Task: estimate the r2SCAN0 result for K2RbErI6 in R3, rhombohedral.
Answer: calculated band gap 5.64 eV

Q: What does r2SCAN+D3(BJ) give for Ir (+1.6% (111) biaxial strain)?
A: The calculated band gap is 0.00 eV.
Experiment gives unstrained Ir (Fm-3m) a band gap of 0 eV (a metal, no gap).

Task: estimate the DFT-LDA result for InAl3P2As2 in Pmm2, orthorhombic (at the lattice parameters of GaAl3P2As2).
Answer: calculated band gap 1.14 eV

Task: estimate the HSE06 hybrid DFT result for pyrite-type GeN2 in Pa-3.
Answer: calculated band gap 3.88 eV

Q: What does r2SCAN+rVV10 give for Nb11Cu in Immm, orthorhombic?
A: The calculated band gap is 0.00 eV.

Task: estimate the r2SCAN meta-GGA result for AgInSeTe in I212121, orthorhombic.
Answer: calculated band gap 0.46 eV

Q: What does r2SCAN meta-GGA give for FrAlS2 in C2/c, monoclinic?
A: The calculated band gap is 3.76 eV.

Q: What does HSE12+SOC give for V2Se in P4/nmm, tetragonal?
A: The calculated band gap is 0.00 eV.

Q: What does HSE12+SOC give for Ir7Cu in Fm-3m (on the lattice of Pt7Cu)?
A: The calculated band gap is 0.00 eV.

Q: What does r2SCAN meta-GGA give for TlZnF3 in Pm-3m, cubic (remark: doubtful: two programs disagree under PBEsol)?
A: The calculated band gap is 4.39 eV.

Task: estimate the r2SCAN meta-GGA result for Ti6GaO in R-3, rhombohedral.
Answer: calculated band gap 0.00 eV

Q: What does HSE06 hybrid DFT give for AlGaAsSb in Cc?
A: The calculated band gap is 1.62 eV.

Task: estimate the HSE06 hybrid DFT result for Ga3AlN4 in I-42m (-4.5% uniaxial strain along [001], other dimensions held).
Answer: calculated band gap 3.91 eV
In the lab, Al0.25Ga0.75N (alloy) shows an optical gap of 4.2 eV (film, nanostructure, 10 K, approximate absorption edge, waveguide layer in GaN quantum dot heterostructure, photoluminescence excitation).

Q: What does rev-vdW-DF2 give for In2Si2O7 in C2/m (-1.6% uniaxial strain along [010])?
A: The calculated band gap is 2.98 eV.

Q: What does GLLB-SC give for PbSnS3 in C2/m?
A: The calculated band gap is 1.56 eV.
Measurements on PbSnS3 (orthorhombic, Pnma) find a band gap of 1.05 eV.

Q: What does LAK give for AgCd2BO4 in I-42m?
A: The calculated band gap is 0.51 eV.

Task: estimate the HSEsol+SOC result for ZrNb2C2 in Immm, orthorhombic.
Answer: calculated band gap 0.00 eV

Task: estimate the DD-r2SCANH result for AuCuGa2O4 in P-6m2.
Answer: calculated band gap 1.84 eV

Task: estimate the HSE06 hybrid DFT result for AlLa2Y in I-4m2, tetragonal.
Answer: calculated band gap 0.00 eV

Q: What does PBEsol+SOC give for Ir2PdGa in P4/mmm (on the lattice of Ir2NiGa)?
A: The calculated band gap is 0.00 eV.

Task: estimate the HSE12 result for Pb5SSe2Te2 in I4mm.
Answer: calculated band gap 0.99 eV

Q: What does HISS give for Cu3Ag in I4/mmm, tetragonal?
A: The calculated band gap is 0.00 eV.

Task: estimate the evGW0@r2SCAN result for Ag2In2SeS3 in C2 (+1.5% biaxial strain in the (001) plane).
Answer: calculated band gap 1.15 eV

Q: What does sX-LDA give for ZnSiP2 in Pna21, orthorhombic?
A: The calculated band gap is 1.87 eV.
As measured, ZnSiP2 (chalcopyrite, I-42d) has a band gap of 2.13 eV (300 K, pseudodirect, undoped).